- Pt2Ga3 (space group P-3m1): r2SCAN+rVV10 mean atomic volume 16.2 Å3/atom; vs measured: volume 15.95 Å³/atom (diffraction)